Task: estimate the PET-OMat-S (machine-learned potential) result for In1 Li2 Pb1 (P6$_{3}$/mmc).
Answer: C11 41.98 GPa, C12 48.46 GPa, C13 -0.53 GPa, C33 50.02 GPa and C44 7.00 GPa

Task: estimate the AM05 result for S1 Ta1 Te1 (F-43m) (remark: doubtful: the cell is unstable against strain in DFT).
Answer: C11 37.17 GPa, C12 53.28 GPa and C44 -0.01 GPa

Q: What does MACE-MPA-0 (machine-learned potential) give for Lu1 O3 Sc1 (P3m1)?
A: The C11 is 268.2 GPa, the C12 is 147.4 GPa, the C13 is 107.9 GPa, the C33 is 190.0 GPa and the C44 is 85.75 GPa.

Task: estimate the MACE-MPA-0 (machine-learned potential) result for Mo3 Nb1 (Pm-3m) (remark: doubtful: the cell is unstable against strain in DFT).
Answer: C11 65.95 GPa, C12 262.4 GPa and C44 -59.36 GPa

Task: estimate the PET-OMat-S (machine-learned potential) result for CdFe2SiO6 (P-3m1).
Answer: C11 111.3 GPa, C12 154.1 GPa, C13 136.2 GPa, C33 245.5 GPa and C44 45.16 GPa

Task: estimate the PBEsol+D4 result for In2 Te6 Zn3 (P3m1) (remark: doubtful).
Answer: C11 15.32 GPa, C12 87.10 GPa, C13 30.71 GPa, C33 79.14 GPa and C44 9.55 GPa

Task: estimate the MACE-MPA-0 (machine-learned potential) result for bcc metallic silver.
Answer: C11 76.21 GPa, C12 81.25 GPa and C44 56.65 GPa

Q: What does PET-OMAD-S (machine-learned potential) give for Pt6 Si2 Sn1 (P-62m)?
A: The C11 is 220.9 GPa, the C12 is 264.3 GPa, the C13 is 183.4 GPa, the C33 is 209.6 GPa and the C44 is 74.76 GPa.

Q: What does DFT (PBEsol) give for H6 O6 Sc1 Y1 (P-6) (remark: doubtful: the cell is unstable against strain in DFT)?
A: The C11 is 99.38 GPa, the C12 is 56.23 GPa, the C13 is 72.53 GPa, the C33 is 196.3 GPa and the C44 is -27.77 GPa.

Task: estimate the PET-MAD-S 1.6 (machine-learned potential) result for LaIrPb3 (I4mm).
Answer: C11 94.94 GPa, C12 20.68 GPa, C13 47.31 GPa, C33 76.77 GPa and C44 -27.81 GPa

Task: estimate the vdW-DF-cx result for aluminium (Im-3m) (remark: doubtful: the cell is unstable against strain in DFT).
Answer: C11 41.00 GPa, C12 81.35 GPa and C44 44.03 GPa

Q: What does SevenNet-l3i5 (machine-learned potential) give for Ag2 Bi1 Na1 S4 (I-42m)?
A: The C11 is 37.61 GPa, the C12 is 44.61 GPa, the C13 is 32.61 GPa, the C33 is 30.86 GPa and the C44 is 9.44 GPa.

Task: estimate the PET-OMat-S (machine-learned potential) result for Al3 As1 N1 Sb1 (P3m1) (remark: doubtful: the cell is unstable against strain in DFT).
Answer: C11 64.02 GPa, C12 69.80 GPa, C13 48.44 GPa, C33 160.9 GPa and C44 26.61 GPa

Task: estimate the PET-OMat-S (machine-learned potential) result for Al1 Hf1 Ni1 Zr1 (F-43m).
Answer: C11 102.6 GPa, C12 104.5 GPa and C44 -31.33 GPa

Task: estimate the GFN1-xTB (tight binding) result for Pt (Fm-3m).
Answer: C11 198.5 GPa, C12 189.8 GPa and C44 -20.72 GPa
Measurements on Pt (Fm-3m) find a C11 of 346.7 GPa (fcc, 298 K), a C12 of 251 GPa (cubic, single crystal, 298 K) and a C44 of 73.4 GPa (single crystal, 300 K, inelastic X-ray scattering).

Q: What does PET-OMat-S (machine-learned potential) give for cesium hexabromostannate(IV) (Fm-3m) (using the Cs$_{2}$SnI$_{6}$ cell parameters)?
A: The C11 is 3.80 GPa, the C12 is 0.65 GPa and the C44 is -1.54 GPa.